Simulation summary

1. TaLi2PO6 (R3): DFT-PBEsol calculated widest gap near the Fermi level 3.667 eV, calculated gap between filled and empty levels 3.667 eV
2. ordered WS1.75Se0.25 (P3m1): PBE+D3(BJ) calculated widest gap near the Fermi level 0.759 eV, calculated gap between filled and empty levels 0.759 eV
3. GeSe, sheet, under +0.75% of biaxial strain in its plane: DFT-PBE calculated widest gap near the Fermi level 0.556 eV, calculated gap between filled and empty levels 0.556 eV
4. MoSTe, isolated sheet: DFT-PBE calculated widest gap near the Fermi level 1.019 eV, calculated gap between filled and empty levels 1.019 eV
5. β-GaSe, Cl dopant on a Se site, doped at 1 in 16, biaxially strained by +2.4% in the (0001) plane: DFT-HSE06 calculated widest gap near the Fermi level 0.744 eV, calculated gap between filled and empty levels 0.000 eV [experimental value: undoped GaSe (P63/mmc): band gap = 2.0 eV]
6. CsAgBr2 (P21/m): LAK calculated widest gap near the Fermi level 2.839 eV, calculated gap between filled and empty levels 2.839 eV
7. TiHfS2Se2 (P3m1), Te dopant on a S site (next to 3 Hf), 1 out of 8: DFT-HSE06 calculated widest gap near the Fermi level 0.625 eV, calculated gap between filled and empty levels 0.625 eV
8. Cd2V2O7 (C2/m): DFT-HSE06 calculated widest gap near the Fermi level 3.910 eV, calculated gap between filled and empty levels 3.910 eV